DFT results

DFT-LDA run on MnPS3 in C2/m (remark: not the ground state) finished: calculated band gap = 0.00 eV; vs lab value: band gap 3.0 eV (monoclinic)
GGA-PBEsol run on PtTe2 in P-3m1, (11-20) surface, 4.1 Å film finished: calculated band gap = 0.00 eV; vs lab value: PtTe2 (layered 1T, P-3m1): band gap 0.5 eV (monolayer, scanning tunneling spectroscopy)
HSE03 run on NbP in I41md (remark: doubtful: the step to a band edge, which was taken from another method's bands, may not hold here) finished: calculated band gap = 0.00 eV; vs lab value: band gap 0 eV (non-centrosymmetric tetragonal, metallic, no gap)
HSE06 hybrid DFT run on ilmenite MgSnO3(11-20) surface, t_film = 7.9 Å finished: calculated band gap = 2.88 eV; vs lab value: MgSnO3 (phase not stated): optical gap 3.38 eV (film, direct allowed, spray-deposited from 1:1 Mg:Sn solution, annealed at 500 C, Tauc plot)
HSE06 hybrid DFT run on AlNbO4(010) surface in Cmmm, t_film = 9.7 Å finished: calculated band gap = 2.89 eV
HSE06@PBE run on GaNbO4(100) surface in I-4m2, t_film = 7.6 Å finished: calculated band gap = 4.91 eV
HSE06 hybrid DFT run on Ti2N2S in Cmc21 finished: calculated band gap = 2.15 eV
optB86b-vdW run on 2H β-GaSe finished: calculated band gap = 0.76 eV; vs lab value: band gap 2.04 eV (hexagonal)